First-principles data

formula; space group; case; measured; theory; remark; top zone-centre optical mode [cm-1]
ST12 Ge; -; -; Ge (diamond, Fd-3m): highest zone-centre phonon 300.7 cm⁻¹ (single crystal, 298 K, Raman scattering); CHGNet 0.3.0 (machine-learned potential); "doubtful: it relaxed to a cell whose proportions differ from the given one's by over 8%; without LO-TO splitting"; 170
AlInS3; P63/mmc, hexagonal; -; -; PBEsol; without LO-TO splitting; 450
W2Mo2Se7Te; P3m1; -; -; GFN1-xTB (tight binding); without LO-TO splitting; 309
K3NaO8S2; P-3m1, trigonal; biaxially strained by +2.4% in the (10-10) plane; -; PBEsol; without LO-TO splitting; 1150
Li3NbS4; P-43m; +2.25% biaxial strain in the (001) plane; -; PBEsol; without LO-TO splitting; 479
B3N4Sb; Pmm2, orthorhombic; -; -; GFN1-xTB (tight binding); without LO-TO splitting; 1608
HfSi5N8; F-43m; -; -; PET-OMAD-S (machine-learned potential); without LO-TO splitting; 1059
cubic F6K2Si; -; biaxially strained by +1% in the (001) plane; unstrained F6K2Si (cubic, Fm-3m): highest zone-centre phonon 722 cm⁻¹ (powder, infrared and INS); r2SCAN; without LO-TO splitting; 738